Computed values

## α-Si3N4 (P31c), +1.5% biaxial strain in the (11-20) plane
PET-OMat-S (machine-learned potential) results
volume per atom: 10.9 Å^3/atom
experiment: unstrained Si3N4 (P31c): volume 10.49 Å³/atom (diffraction)

## As2Sb2SeTe5 (Pm, monoclinic), under biaxial strain of -0.5% in the (001) plane
GW (G0W0 from PBE) results
remark: doubtful: the k-points may have missed a band edge, or a crossing of bands
calculated Eg: 0.29 eV

## Ag3Cu3Sn2 intermetallic (Pmm2, orthorhombic), under biaxial strain of -3% in the (001) plane
GGA-PBEsol results
energy relative to the unstrained structure: 10.12 meV per atom
mean biaxial stress (tension positive): -3.343 GPa

## In3GaSe3S (P3m1, trigonal), [1-100]–[0001] shear strain: +6.75%
HSE06 hybrid DFT results
calculated minimum direct band gap: 1.302 eV

## Ta2WReS8 (tantalum tungsten rhenium sulfide) (Pmm2, orthorhombic)
PBE+D3(BJ) results
calculated Eg: 0.00 eV

## SmFe2Pb2 (I4/mmm)
SevenNet-0 (machine-learned potential) results
lowest zone-center optical phonon frequency (negative if imaginary): -50.93 cm-1

## RbFeF4 (P4/mmm)
GGA-PBEsol results
cell length a: 3.886 angstrom
lattice constant c: 6.405 angstrom
ρ_calc: 3.731 g/cm^3
mean nearest-neighbour (NN) spacing: 2.098 angstrom

## Mg2CdZn2O5 (magnesium cadmium zinc oxide) (R3m, rhombohedral)
GGA-PBEsol results
formation energy: -1.85 eV atom⁻¹